Na substituting for Rb in cubic perovskite RbUO₃ (substitution level 1/8) was studied in GGA-PBEsol, where its total spin magnetic moment of the cell equals 8 μB and its max. atomic spin moment m_s equals 0.846 μB.
Within r²SCAN, Te substituting for Sb (site 2 of 2) in Ga2Al2As3Sb (Cm) (1 in 6) (remark: doubtful) is found to have a computed width of the largest electronic gap close to E_F of 0.707 eV.
Neutral B at an interstitial site in intermetallic AuAg₄In₇ (Amm2) (24-atom supercell, elemental reference states) was studied in HSE (remark: doubtful: it includes the strain energy of another functional's geometry), where its E_form equals 1.9 eV.
A 2D sheet of hafnium platinum selenide Hf₃Pt₂Se₁₀ (C2/m) (thickness of 2 layers) was studied in HSE06+D3, where its conduction band minimum below the vacuum level equals 4.5 eV.
Br substituting for I in Cd₂P₃I (C2/c) (substitution level 1/6) was studied in HSE, where its computed width of the largest electronic gap close to E_F equals 1.797 eV and its computed energy separation between the highest filled and lowest empty states equals 1.797 eV. As measured, undoped Cd2P3I (C2/c) has a band gap of 1.74 eV (powder).
Within vdW-DF-cx, As substituting for S (site 6 of 6) in hafnium titanium platinum sulfide HfTiPtS₆ (P3m1) (substitution level 1/24) (remark: doubtful: the moment doesn't fit the electron count, so bands are partly filled on this k-mesh) is found to have a total spin magnetic moment of the cell of 0.683 μB and a max. atomic spin moment m_s of 0.178 μB.
A neutral Y vacancy (next to 4 Pd and 4 Zn) in intermetallic Y₃Pd₂Zn (P3̄m1) (36-atom supercell, elemental reference states) was studied in HSE (remark: doubtful: it includes the strain energy of another functional's geometry), where its E_form equals 2.0 eV.
Within HSE, the (1 1 0) facet of intermetallic Ti₅NiGa₄ (P4/mmm) (film thickness 5.9 Å) is found to have a WF of 4.2 eV.
Within r²SCAN, the (100) surface of TiV2Mn (Immm) (8.8 Å film) (remark: doubtful) is found to have a surface energy γ of 2.2 J m-2.
Se substituting for As (site 2 of 3) in ordered Ga₀.₇₅Al₀.₂₅As₀.₇₅Sb₀.₂₅ (R3m) (substitution level 1/12) was studied in r²SCAN, where its a-axis lattice constant equals 4.122 Å, its average distance from the dopant site to its 4 nearest neighbors equals 2.605 Å and its change in average atomic volume equals 1.225 %.
A neutral Y vacancy in intermetallic Y₂Ir₃Zn (R3̄m) (cell size N_atoms = 24) was studied in GGA-PBEsol, where its average DOS within approximately ±0.4 eV of the Fermi level equals 0.795 states/eV per atom.
The (110) surface of YSc2Al (P4mm) (7.0 Å film) was studied in DFT-LDA, where its average DOS within approximately ±0.2 eV of the Fermi level equals 1.590 states/eV per atom.
intermetallic Mg₄Sc₃Ag (P4/mmm) was studied in GGA-PBEsol, where its elastic constant C33 equals 61.42 GPa, its elastic constant C44 equals 51.63 GPa, its Poisson's ratio (Hill) equals 0.285, its polycrystalline longitudinal sound velocity equals 5.250 km/s, its polycrystalline transverse sound velocity equals 2.880 km/s and its θ_D from the mean sound velocity equals 344.7 K.
K2Al2As2O (P-1) was studied in GGA-PBEsol (remark: doubtful), where its conduction-band effective mass equals 0.31 m_e.
A neutral Zr vacancy (14-fold site) in Zr3InC (C2/m) (30-atom cell) was studied in r²SCAN, where its average DOS within approximately ±0.4 eV of the Fermi level equals 0.555 states/eV per atom.
Within GGA-PBEsol, the (1 0 1) facet of intermetallic TiTa₄Nb₅ (P4/mmm) (film thickness 9.6 Å) is found to have a computed electronic band gap of 0.0 eV.
Within r2SCAN+D3(BJ), a sheet of Hf4ZrS10 (C2/m) (2 layers) is found to have a conduction band minimum below the vacuum level of 5.2 eV.
Within r2SCAN+SOC, the (1 0 0) facet of intermetallic MgPt₅Ag₂ (I4/mmm) (film thickness 7.9 Å) is found to have a WF of 4.9 eV.
A sheet of C3NH5Br (P-1) (2 layers) was studied in r2SCAN+D3(BJ), where its VBM depth below vacuum equals 7.0 eV.
The (1 0 0) facet of magnesium titanate (P1̄) (film thickness 15.1 Å) was studied in HSE, where its surface energy γ equals 0.8 J m-2.
Within r2SCAN+SOC, the (11-20) surface of Mg4PtSi2 (R-3m) (11.0 Å film) (remark: doubtful: it includes the strain energy of another functional's geometry) is found to have a surface energy γ of 1.0 J m-2.
Within r2SCAN+rVV10, a neutral P vacancy (site 3 of 5) in ordered In₀.₈₇₅Ga₀.₁₂₅P₀.₆₂₅As₀.₃₇₅ (P3m1) (48-atom supercell, elemental reference states) is found to have an E_form of 2.8 eV.
Within r2SCAN-L, the (10-11) surface of La2Pd6Al (R-3m) (9.6 Å film) is found to have a WF of 3.7 eV.
Within GGA-PBEsol, ordered NbW₀.₅Mo₁.₅ (Cmmm) is found to have a heat of formation of -0.1 eV atom⁻¹.